Calculated properties

orthorhombic Cd1 Hg1 Mg2 Te8 Zn4 (space group Amm2) by MACE-MPA-0 (machine-learned potential) -> bulk modulus 39 GPa
orthorhombic NbVMoSi2 (niobium vanadium molybdenum silicide) (space group Cmmm) by PET-MAD-S 1.6 (machine-learned potential) -> bulk modulus 178 GPa
Cs2LiAgBr4 (space group P4mm) by DFT-PBEsol -> bulk modulus 17 GPa
tetragonal Hf2Rh2In intermetallic (space group P4/mbm) by DFT-PBEsol -> bulk modulus 162 GPa
triclinic Br1 Cl1 Co2 Se2 (space group P-1) by rVV10 (remark: doubtful: it relaxed to a cell whose proportions differ from the given one's by over 8%) -> bulk modulus 40 GPa
cubic HfNb3Rh12 intermetallic (space group Im-3m) by PET-OMAD-S (machine-learned potential) -> bulk modulus 240 GPa
hexagonal V2ZnN (vanadium zinc nitride) (space group P63/mmc) by DFT-PBEsol -> bulk modulus 184 GPa
monoclinic Ge3 O8 Pb1 (space group P2) by DFT-PBEsol -> bulk modulus 202 GPa
hexagonal H1 I1 O1 Sr1 (space group P63mc) by DFT-PBEsol -> bulk modulus 34 GPa
orthorhombic WPd5Pt3 intermetallic (space group Imm2) by EAM (force field) -> bulk modulus 233 GPa
orthorhombic YZn2Ge2 (yttrium zinc germanide) (space group Cmcm) by DFT-PBEsol -> bulk modulus 85 GPa
triclinic As3 Be1 Mg1 P1 Si2 (space group P1) by DFT-r2SCAN -> bulk modulus 78 GPa
monoclinic MnNi3Ga intermetallic (space group C2/c) by DFT-PBEsol -> bulk modulus 189 GPa
rhombohedral Sr4Pt2Pd intermetallic (space group R-3m) by DFT-PBEsol -> bulk modulus 46 GPa
Cd2Hg2ZnS5 (space group Cm) by PET-OMAD-S (machine-learned potential) -> bulk modulus 62 GPa
BaZnO2 (space group P3121) by HISS -> bulk modulus 99 GPa
Y2NiGe (space group P21/m) by DFT-PBEsol -> bulk modulus 85 GPa
marcasite FeS2 by MACE-MPA-0 (machine-learned potential) -> bulk modulus 191 GPa [observed: bulk modulus = 146.5 GPa (powder, high-pressure X-ray diffraction)]
tetragonal Cs2 F5 Mo1 O1 (space group I4mm) by PET-OMat-S (machine-learned potential) -> bulk modulus 12 GPa
Cr4Ru8Be3Sn (space group Pm-3m) by DFT-r2SCAN -> bulk modulus 237 GPa
Ga4BP4Sb (space group R3m) by MACE-MPA-0 (machine-learned potential) -> bulk modulus 75 GPa
Hf3Co2PtGe3 (space group Amm2) by SevenNet-l3i5 (machine-learned potential) -> bulk modulus 170 GPa
Co4Pt3 (space group I4/mmm) by DFT-PBEsol -> bulk modulus 255 GPa
VPd12 (space group Im-3) by DFT-HSE06 -> bulk modulus 162 GPa